Ca3Sn2O7 in Cmmm was studied in r2SCAN (remark: without LO-TO splitting), where its maximum zone-center phonon frequency (no LO-TO splitting) equals 866 cm-1.

NaCl-type GaN (-2% (111) biaxial strain) was studied in r2SCAN (remark: without LO-TO splitting), where its maximum zone-center phonon frequency (no LO-TO splitting) equals 300 cm-1. In the lab, unstrained GaN (F-43m) shows a highest zone-centre phonon of 552 cm⁻¹.

rock-salt ScP in Fm-3m, No. 225 was studied in HSE06 (remark: without LO-TO splitting), where its maximum zone-center phonon frequency (no LO-TO splitting) equals 304 cm-1.

Within r2SCAN+D3(BJ), GaCl2I in P-1, No. 2 (remark: without LO-TO splitting) is found to have a maximum zone-center phonon frequency (no LO-TO splitting) of 419 cm-1.

the Sc-Zr-Zn-Cd compound ScZrZnCd in I4/mmm, No. 139 (lattice parameters set to YZrZnCd values) was studied in PBEsol (remark: without LO-TO splitting), where its maximum zone-center phonon frequency (no LO-TO splitting) equals 208 cm-1.

BaPbSe2 in P4/mmm was studied in r2SCAN (remark: without LO-TO splitting), where its maximum zone-center phonon frequency (no LO-TO splitting) equals 154 cm-1.

the Ca-La-Ir-Ru compound Ca4La4IrRu in I4/mmm, No. 139 was studied in r2SCAN (remark: without LO-TO splitting), where its maximum zone-center phonon frequency (no LO-TO splitting) equals 209 cm-1.

Within r2SCAN+D3(BJ), YLiTeSe in R3m, No. 160 (remark: without LO-TO splitting) is found to have a maximum zone-center phonon frequency (no LO-TO splitting) of 254 cm-1.

Within r2SCAN, CsBrF6 in R-3m (on the lattice of CsClF6) (remark: without LO-TO splitting) is found to have a maximum zone-center phonon frequency (no LO-TO splitting) of 564 cm-1. When unstrained CsBrF6 (R-3) is measured, the highest zone-centre phonon is 562 cm⁻¹ (powder, Raman).

SrPdAu4 in F-43m was studied in SevenNet-0 (machine-learned potential) (remark: without LO-TO splitting), where its maximum zone-center phonon frequency (no LO-TO splitting) equals 186 cm-1.

Within HSE06, FeAlH6 in R-3 (remark: without LO-TO splitting) is found to have a maximum zone-center phonon frequency (no LO-TO splitting) of 2078 cm-1.

Within HSE06, CaPb2SnTe4 (calcium lead tin telluride) in P2/m, No. 10 (uniaxial strain ε = +2.4% along [001]) (remark: without LO-TO splitting) is found to have a maximum zone-center phonon frequency (no LO-TO splitting) of 167 cm-1.

Within PBEsol, NiTeSe in Pmn21 (remark: without LO-TO splitting) is found to have a maximum zone-center phonon frequency (no LO-TO splitting) of 210 cm-1.

Within HSE06+D3(BJ), VMgAsO2F8 in Cm, No. 8 (remark: without LO-TO splitting) is found to have a maximum zone-center phonon frequency (no LO-TO splitting) of 1182 cm-1.

the Sr-Ca-Zn-Ga compound SrCaZnGa in F-43m, No. 216 was studied in HSEsol (remark: without LO-TO splitting), where its maximum zone-center phonon frequency (no LO-TO splitting) equals 166 cm-1.

CaAs3 (calcium arsenide) in C2/m, No. 12 was studied in HSE06 (remark: without LO-TO splitting), where its maximum zone-center phonon frequency (no LO-TO splitting) equals 261 cm-1.